Ag in Fm-3m, +0.75% biaxial strain in the (001) plane / LDA / calculated band gap: 0.00 eV; vs experimental value: unstrained Ag (Fm-3m): band gap = 0 eV (a metal, no gap)